Calculated properties

tetragonal barium acetylide by BEEF-vdW -> atomic volume 23.6 Å3/atom
Ir3Ge7-type trimolybdenum heptaantimonide by LAK -> atomic volume 23.3 Å3/atom
KSb<sub>5</sub>S<sub>8</sub> [No. 7] by PBE -> atomic volume 28.1 Å3/atom
spinel CuV<sub>2</sub>S<sub>4</sub> by r2SCANh -> atomic volume 17.3 Å3/atom
wurtzite gallium(III) nitride by vdW-DF-cx -> atomic volume 11.5 Å3/atom [experiment: volume = 11.52 Å³/atom (diffraction)]
YCo<sub>3</sub>B<sub>2</sub> [No. 191] by HSEsol -> atomic volume 10.6 Å3/atom [experiment: volume = 11.11 Å³/atom (diffraction)]
D8₈ Mn<sub>5</sub>Si<sub>3</sub> by PBE -> atomic volume 11.5 Å3/atom [experiment: volume = 12.44 Å³/atom (diffraction)]
Ce7Ni3 [P63mc] by r2SCAN+D3 (remark: it relaxed far from the starting structure) -> atomic volume 22.4 Å3/atom
CdI2-type manganese diiodide by revPBE (remark: it relaxed far from the starting structure) -> atomic volume 48.7 Å3/atom
orthorhombic YFO by r2SCAN+D4 -> atomic volume 11.1 Å3/atom [experiment: volume = 11.19 Å³/atom (diffraction)]
BaCuSeF [P4/nmm] by LAK -> atomic volume 21.3 Å3/atom
AlB2-type zirconium boride [No. 191] by MACE-MPA-0 (a learned potential that was trained on PBE), at its own relaxed structure and not DFT's -> atomic volume 10.4 Å3/atom [experiment: volume = 10.18 Å³/atom (diffraction)]